DFT results

CoSc2O (space group R-3m, No. 166) (-1% uniaxial strain along [0001]) was studied in HSE06 hybrid DFT, where its V/N equals 13 A^3/atom.
Within SevenNet-l3i5+D3(BJ) (machine-learned potential), Ca3GeO5 (space group P-43m) (-1% biaxial strain in the (001) plane) is found to have a V/N of 14 A^3/atom.
MnFe2Sn3 (space group Cmmm, No. 65) was studied in PET-OMat-S (machine-learned potential), where its V/N equals 18 A^3/atom.
Cs2MnBr4 (space group I4/mmm, No. 139) was studied in MACE-MPA-0 (machine-learned potential) (remark: not the ground state), where its V/N equals 40 A^3/atom. As measured, Cs2MnBr4 (Pnma) has a volume of 38.27 Å³/atom (diffraction).
MgIn2SiN4 (space group I-42m, No. 121) was studied in HSE06 hybrid DFT, where its V/N equals 13 A^3/atom.
Within DFT-LDA, Ca3CoO (space group Pm-3m) (spins parallel) (remark: doubtful) is found to have a V/N of 19 A^3/atom.
TiTaFeRh (space group F-43m, No. 216) was studied in DFT-LDA, where its V/N equals 14 A^3/atom.
Mn5Co3Ni6 (space group Cm, No. 8) was studied in PET-OMat-S (machine-learned potential), where its V/N equals 11 A^3/atom.
Within PET-OMat-S (machine-learned potential), Ta5VCo10 (space group Immm, No. 71) (+1.5% biaxial strain in the (001) plane) is found to have a V/N of 13 A^3/atom.
Co3Si (space group P63/mmc) (+1.5% uniaxial strain along [1-100]) was studied in HSE06 hybrid DFT, where its V/N equals 10 A^3/atom.
Within DFT (PBEsol), Ag3BiSe4 (space group P-43m) is found to have a V/N of 27 A^3/atom.
LaYO2Te (space group I4mm, No. 107) was studied in r2SCAN meta-GGA, where its V/N equals 21 A^3/atom.
Within PET-OMat-S (machine-learned potential), Ti2Ru4Ni2Al3Si (space group I4mm, No. 107) (-2% biaxial strain in the (001) plane) is found to have a V/N of 13 A^3/atom.
Ag3AsO4 (space group P-43n) (at 4 GPa) was studied in SG4, where its V/N equals 14 A^3/atom. Experimentally, Ag3AsO4 (P-43n) at ambient pressure has a volume of 14.31 Å³/atom (diffraction).
Within BEEF-vdW, Ru3Co2Rh3 (space group Pmm2) (at 2.5 GPa) (remark: doubtful) is found to have a V/N of 13 A^3/atom.
Within PET-MAD-S 1.6 (machine-learned potential), NaTlAs (space group C2/m, No. 12) is found to have a V/N of 26 A^3/atom.